First-principles data

crystal	symmetry	functional	result	measured
Li₂Rb₂GeO₄	P-1	r2SCAN	r²SCAN fraction of the positive part of CTE(300 K) compensated by modes with γi < 0 0.00 %; Eα² at 300 K (Young's modulus E, mean linear CTE α from r2SCAN) 36.4 J/(m³ K²)	-
calcio-olivine (dicalcium silicate)	-	r2SCAN	r²SCAN fraction of the positive part of CTE(300 K) compensated by modes with γi < 0 7 %; mean linear thermal expansion coefficient at 300 K within the full quasi-harmonic approximation (r2SCAN) 8.2 ppm/K; r2SCAN thermal pressure coefficient between 300 and 1000 K 2.66 MPa/K	Ca2SiO4 (P21/c): linear thermal expansion coefficient = 14.1 10⁻⁶/K (295 to 923 K, high-temperature powder X-ray diffraction at ambient pressure)
ordered TiGe₀.₂₅Si₀.₇₅	P2₁/m	r2SCAN	r²SCAN fraction of the positive part of CTE(300 K) compensated by modes with γi < 0 0.00 %; mean linear thermal expansion coefficient at 300 K within the full quasi-harmonic approximation (r2SCAN) 8.8 ppm/K	-
Zr₃Hf₂N₄	P-3m1	r2SCAN	r²SCAN fraction of the positive part of CTE(300 K) compensated by modes with γi < 0 2 %; mean linear thermal expansion coefficient at 300 K within the full quasi-harmonic approximation (r2SCAN) 6.6 ppm/K; r2SCAN thermal pressure coefficient between 300 and 1000 K 4.91 MPa/K	-
Ni₃Gd	R-3m	r2SCAN	r²SCAN fraction of the positive part of CTE(300 K) compensated by modes with γi < 0 0.00 %; mean linear thermal expansion coefficient at 300 K within the full quasi-harmonic approximation (r2SCAN) 11.8 ppm/K	-
MgAl2O4 spinel	Fd-3m	r2SCAN	r²SCAN fraction of the positive part of CTE(300 K) compensated by modes with γi < 0 2 %; mean linear thermal expansion coefficient at 300 K within the full quasi-harmonic approximation (r2SCAN) 5.8 ppm/K; r2SCAN thermal pressure coefficient between 300 and 1000 K 4.54 MPa/K	linear thermal expansion coefficient = 7.6 10⁻⁶/K (spinel)
ZrSc₃B₈	P6/mmm	r2SCAN	r²SCAN fraction of the positive part of CTE(300 K) compensated by modes with γi < 0 0.00 %; mean linear thermal expansion coefficient at 300 K within the full quasi-harmonic approximation (r2SCAN) 6.0 ppm/K	-
ZrCa₂O₄	Pbam	r2SCAN	r²SCAN fraction of the positive part of CTE(300 K) compensated by modes with γi < 0 0.00 %; mean linear thermal expansion coefficient at 300 K within the full quasi-harmonic approximation (r2SCAN) 10.9 ppm/K	-
ordered HfGe₀.₁₂₅Si₀.₈₇₅	P-1	r2SCAN	r²SCAN fraction of the positive part of CTE(300 K) compensated by modes with γi < 0 0.00 %; mean linear thermal expansion coefficient at 300 K within the full quasi-harmonic approximation (r2SCAN) 8.0 ppm/K	-
Y2Ni2Hg	Cmmm	r2SCAN	r²SCAN fraction of the positive part of CTE(300 K) compensated by modes with γi < 0 0.00 %; mean linear thermal expansion coefficient at 300 K within the full quasi-harmonic approximation (r2SCAN) 14.2 ppm/K	-
Cs2Li2TiO4	P-1	r2SCAN	r²SCAN fraction of the positive part of CTE(300 K) compensated by modes with γi < 0 0.00 %; Eα² at 300 K (Young's modulus E, mean linear CTE α from r2SCAN) 22.2 J/(m³ K²)	-
FeSi-type RuSi	P213	r2SCAN	r²SCAN fraction of the positive part of CTE(300 K) compensated by modes with γi < 0 0.00 %; mean linear thermal expansion coefficient at 300 K within the full quasi-harmonic approximation (r2SCAN) 5.7 ppm/K	-